Simulation summary

| formula | symmetry | case | method | result | observed |
|---|---|---|---|---|---|
| K2NiF4-type barium orthostannate | - | biaxial ε∥ = +3%, (110) plane | BLYP | average volume per atom 19 Å³/atom | unstrained Ba2SnO4 (I4/mmm): volume = 16.17 Å³/atom (diffraction) |
| ordered AlP0.5As0.5 | R3m, #160 | at p = 1.5 GPa | DFT (PBE) | lowest zone-center optical phonon frequency (negative if imaginary) 87.70 cm⁻¹; average ε∞ 8.718 | - |
| LaAgTa2O7 | I-4m2, #119 | - | r2SCAN meta-GGA | average volume per atom 15 Å³/atom | - |
| Al2Cu | P-3m1 | +1% uniaxial strain along [1-100] | revPBE | average volume per atom 15 Å³/atom | unstrained Al2Cu (I4/mcm): volume = 14.96 Å³/atom (diffraction) |